Crystal	Space group	Case	Theory	Result	observed
tungsten aluminum oxide (WAlO4)	C2/m, No. 12	+1% (100) biaxial strain	HSE06	a-axis lattice constant 9.017 Å; cell parameter along the b axis 5.771 Å; c-axis lattice parameter 4.602 Å; density ρ 7.628 g/cm^3; average nearest-neighbor distance 1.902 Å; shortest W–neighbor distance in the first coordination shell 1.905 Å	WAlO4 (C2/m): a = 9.069, b = 5.705, c = 4.541 Å (X-ray diffraction, on the paper's own axes); unstrained WAlO4 (C2/m): density = 7.69 g/cm³ (single crystal)
In2Ni3Se2 shandite	-	[1-100] axis strained uniaxially by +1%	PBEsol	a-axis lattice constant 5.383 Å; c-axis lattice parameter 14.05 Å; density ρ 8.020 g/cm^3; average nearest-neighbor distance 2.402 Å; shortest Ni–neighbor distance in the first coordination shell 2.270 Å; maximum distance from Ni to its first-shell neighbors 2.270 Å	unstrained In2Ni3Se2 (R-3m): a = 5.414, c = 14.202 Å (293 K, X-ray diffraction)
B2Cr2K2O7	P1, No. 1	-	PBE+U	a-axis lattice constant 4.946 Å; cell parameter along the b axis 5.254 Å; c-axis lattice parameter 17.00 Å	-
tungsten vanadium tin sulfide (W2VSnS8)	P3m1, No. 156	-	rev-vdW-DF2	a-axis lattice constant 3.351 Å; c-axis lattice parameter 23.49 Å; density ρ 5.768 g/cm^3; average nearest-neighbor distance 2.446 Å	-
La4SnSe3	I4/mmm	-2.25% uniaxial strain along [110]	r2SCAN	a-axis lattice constant 6.215 Å; c-axis lattice parameter 12.49 Å; density ρ 6.276 g/cm^3; average nearest-neighbor distance 3.096 Å; shortest La–neighbor distance in the first coordination shell 3.078 Å; maximum distance from La to its first-shell neighbors 3.169 Å	-
KNiSO4	C2/m	-	PBE+U	a-axis lattice constant 9.223 Å; cell parameter along the b axis 5.334 Å; c-axis lattice parameter 8.648 Å; lattice parameter β (conventional cell) 90.10 deg	-
SrPdIn3Ga	Cm	-0.5% uniaxial strain along [010]	r2SCAN	a-axis lattice constant 16.95 Å; cell parameter along the b axis 4.521 Å; c-axis lattice parameter 7.327 Å; density ρ 7.194 g/cm^3; average nearest-neighbor distance 2.818 Å; shortest Pd–neighbor distance in the first coordination shell 2.530 Å	-
PtNi6Ge	P-6m2	spins ferromagnetic	PBEsol	a-axis lattice constant 5.025 Å; c-axis lattice parameter 4.140 Å; density ρ 11.37 g/cm^3; average nearest-neighbor distance 2.488 Å	-
Zn4SeSTe2	C2	-	HSE06	a-axis lattice constant 8.277 Å; cell parameter along the b axis 11.67 Å; c-axis lattice parameter 5.853 Å; density ρ 5.213 g/cm^3; average nearest-neighbor distance 2.458 Å	-
GeSi6Sn	C2, No. 5	I-4-type ordering	PBEsol	a-axis lattice constant 7.921 Å; cell parameter along the b axis 11.17 Å; c-axis lattice parameter 5.606 Å; density ρ 3.405 g/cm^3; average nearest-neighbor distance 2.388 Å	-
Au5Al	P4/mmm	-	r2SCAN	a-axis lattice constant 3.484 Å; c-axis lattice parameter 8.487 Å; density ρ 16.31 g/cm^3; average nearest-neighbor distance 2.756 Å; shortest Au–neighbor distance in the first coordination shell 2.684 Å; maximum distance from Au to its first-shell neighbors 3.484 Å	-
germanium phosphide	P-3m1, No. 164	-	rev-vdW-DF2	a-axis lattice constant 3.708 Å; c-axis lattice parameter 6.850 Å; density ρ 4.220 g/cm^3; average nearest-neighbor distance 2.380 Å	GeP (tetragonal high-pressure phase (distorted NaCl), quenched, I4mm): density = 4.9 g/cm³ (X-ray density)